Computed values

Q: What does GGA-PBE give for tetragonal LaC2 in I4/mmm?
A: The DOS within ~0.4 eV of EF is 0.343 states/eV per atom.

Q: What does rev-vdW-DF2 give for monoclinic TiVSi4 in P2/c, no. 13?
A: The DOS within ~0.4 eV of EF is 0.388 states/eV per atom.

Q: What does MEAM (force field) give for the (010) facet of Pt2Mo-type VNi2 in Immm, no. 71 (slab thickness = 7.0 Å)?
A: The surface energy per unit area is 2.53 J/m^2.

Task: estimate the GGA-PBE result for the (11-20) surface of Pb4SnSe3Te2 in R3m (6.7 Å film).
Answer: theoretical bandgap 0.60 eV

Task: estimate the GGA-PBEsol result for the (100) facet of monoclinic Ti3TaNi2Al6 in P2/m, no. 10 (slab thickness = 13.5 Å).
Answer: work function Φ 4.80 eV

Q: What does r²SCAN give for a neutral vacancy on the oxygen sublattice (site 1 of 4) in orthorhombic Ba2LaCu2TlO7 in Pmm2, no. 25 (26-atom supercell, referenced to the pure elements) (remark: doubtful: it includes the strain energy of another functional's geometry)?
A: The E_f is 3.13 eV.

Q: What does GGA-PBEsol give for a neutral vacancy on the ruthenium sublattice (next to 3 Ir and 9 Ru) in rhombohedral Ru5Ir in R32, no. 155 (24-atom host supercell)?
A: The DOS within ~0.4 eV of EF is 0.912 states/eV per atom.

Task: estimate the WC result for the (100) facet of tetragonal Cu2TlSe2 in I4/mmm, no. 139 (slab thickness = 7.6 Å).
Answer: DOS within ~0.2 eV of EF 0.532 states/eV per atom

Task: estimate the r²SCAN result for orthorhombic ordered Sc0.625Al0.375N in Cmm2, no. 35.
Answer: theoretical bandgap 0.98 eV

Q: What does GGA-PBE give for the (010) surface of Si2P2S in Cmc21 (12.5 Å film) (remark: doubtful: it includes the strain energy of another functional's geometry)?
A: The surface energy per unit area is 0.68 J/m^2.

Task: estimate the GGA-PBEsol result for the (100) facet of tetragonal ordered Mg0.2Cd0.8Se in I-4m2, no. 119 (slab thickness = 6.4 Å).
Answer: CBM depth below vacuum 4.08 eV

Task: estimate the SevenNet-l3i5 (machine-learned potential) result for triclinic Gd4Lu3ScO12 in P-1, no. 2.
Answer: isotropic shear modulus μ (Hill approximation) 69.24 GPa, E_Hill 180.0 GPa, highest zone-center phonon frequency of the computed cell 630.5 cm^-1, energy of mixing ΔE_mix (reference states: GdScO3 and GdLuO3, both in space group Pnma) 3.354 meV/atom, Hill-averaged Poisson ratio 0.300 and polycrystalline longitudinal sound velocity 5.348 km s⁻¹

Q: What does PET-OMat-S+D3(BJ) (machine-learned potential) give for tetragonal ordered Al0.5In0.5N in P-4m2, no. 115?
A: The isotropic shear modulus μ (Hill approximation) is 79.45 GPa, the E_Hill is 204.6 GPa, the energy of mixing ΔE_mix (reference states: AlN and InN, both in space group F-43m) is 59.61 meV/atom, the Hill-averaged Poisson ratio is 0.287, the polycrystalline longitudinal sound velocity is 6.963 km s⁻¹ and the aggregate shear-wave velocity VS is 3.804 km s⁻¹.

Q: What does r²SCAN give for the (100) facet of tetragonal LaIrGe3 in I4mm, no. 107 (slab thickness = 6.6 Å)?
A: The work function Φ is 4.09 eV.

Q: What does GGA-PBEsol give for the (110) facet of CsCl-type nickel monoaluminide (slab thickness = 4.0 Å)?
A: The work function Φ is 4.84 eV.
Experimentally, it has a work function of 4.81 eV (CsCl structure (B2), (110) face, photoemission low-energy cutoff).

Task: estimate the PBE+D3(BJ) result for the (100) facet of tetragonal ordered In0.8Al0.2P in I-4, no. 82 (slab thickness = 9.3 Å) (remark: doubtful: it includes the strain energy of another functional's geometry).
Answer: surface energy per unit area 1.06 J/m^2

Task: estimate the GGA-PBE result for the (100) facet of orthorhombic ordered NbAs0.5P0.5 in Imm2, no. 44 (slab thickness = 6.8 Å).
Answer: mean nearest-neighbour (NN) spacing 2.487 angstrom, z_max − z_min of the slab's atomic positions 5.332 angstrom and shortest interatomic contact 2.384 angstrom

Q: What does GGA-PBE give for B20 NiSi in P213?
A: The DOS within ~0.4 eV of EF is 0.354 states/eV per atom.

Task: estimate the MACE-MPA-0 (machine-learned potential) result for the (11-20) facet of rhombohedral ordered Cd0.5Zn0.5S0.5Se0.5 in R3m, no. 160 (slab thickness = 6.0 Å).
Answer: surface energy per unit area 0.26 J/m^2

Q: What does GGA-PBEsol give for a neutral platinum-on-yttrium antisite in L12 YPt3 in Pm-3m, no. 221 (32-atom host supercell) (remark: doubtful)?
A: The DOS within ~0.4 eV of EF is 0.770 states/eV per atom.

Q: What does GGA-PBEsol give for tetragonal PtCuAl2 in P4/mmm, no. 123?
A: The DOS within ~0.4 eV of EF is 0.252 states/eV per atom, the isotropic shear modulus μ (Hill approximation) is 49.85 GPa, the E_Hill is 136.1 GPa, the elastic constant C11 is 258.9 GPa, the elastic constant C12 is 86.17 GPa and the elastic constant C13 is 159.6 GPa.

Q: What does GGA-PBEsol give for monoclinic ordered Ge1.5Sn1.5N4 in C2, no. 5?
A: The lattice constant a is 9.979 angstrom, the b lattice parameter is 7.179 angstrom and the c-axis length is 6.978 angstrom.

Task: estimate the vdW-DF2 result for the (010) facet of orthorhombic lead sesquioxide in Cmcm, no. 63 (slab thickness = 22.2 Å).
Answer: theoretical min. direct gap 1.163 eV

Q: What does PET-OMat-S (machine-learned potential) give for a neutral Si vacancy (next to 4 Ni) in CoNi3Si8 in Cmmm (24-atom cell, from the pure elements)?
A: The E_f is 1.35 eV.

Task: estimate the r²SCAN result for sulfur-site selenium in pyrite copper disulfide (doped with 12.5% selenium).
Answer: DOS within ~0.4 eV of EF 0.509 states/eV per atom

Q: What does LDA give for Be2LaYO5 in Cc (remark: doubtful)?
A: The electron band mass is 2.13 m_e.

Q: What does GGA-PBEsol give for a neutral vacancy on the selenium sublattice (3-fold site) in cubic GaTa4Se8 in F-43m, no. 216 (26-atom host supercell)?
A: The mean outward relaxation of the nearest neighbours around the defect is -0.162 angstrom and the largest atomic shift in the host crystal is 0.166 angstrom.

Q: What does LDA give for a free-standing 2D crystal of orthorhombic ordered W0.5Mo0.5S2 in Pmmn, no. 59 (3-layer)?
A: The theoretical min. direct gap is 1.597 eV.
As measured, bulk W0.5Mo0.5S2 (alloy, P63/mmc) has a smallest direct gap of 1.86 eV (300 K, A exciton transition energy, exciton binding not added).

Q: What does LDA give for hexagonal indium monotelluride in P-6m2, no. 187 (remark: doubtful: the gap is so narrow that the bands may be crossed or inverted)?
A: The theoretical min. direct gap is 0.038 eV.
Experiment gives InTe (I4/mcm) a band gap of 0.22 eV (polycrystal, optical absorption).

Q: What does LDA give for a neutral Te vacancy in Ge4SSe2Te in Pm (32-atom cell, from the pure elements) (remark: doubtful: it includes the strain energy of another functional's geometry)?
A: The E_f is 1.97 eV.

Q: What does HSE give for orthorhombic titanium dioxide in Pnma, no. 62?
A: The theoretical min. direct gap is 4.902 eV.
In the lab, TiO2 (anatase, I41/amd) shows a smallest direct gap of 3.98 eV (experiment quoted from earlier work).

Task: estimate the WC result for the (110) surface of Cu in Fm-3m (5.0 Å film).
Answer: theoretical bandgap 0.00 eV
Experiment gives bulk Cu (Fm-3m) a band gap of 0 eV (a metal, no gap).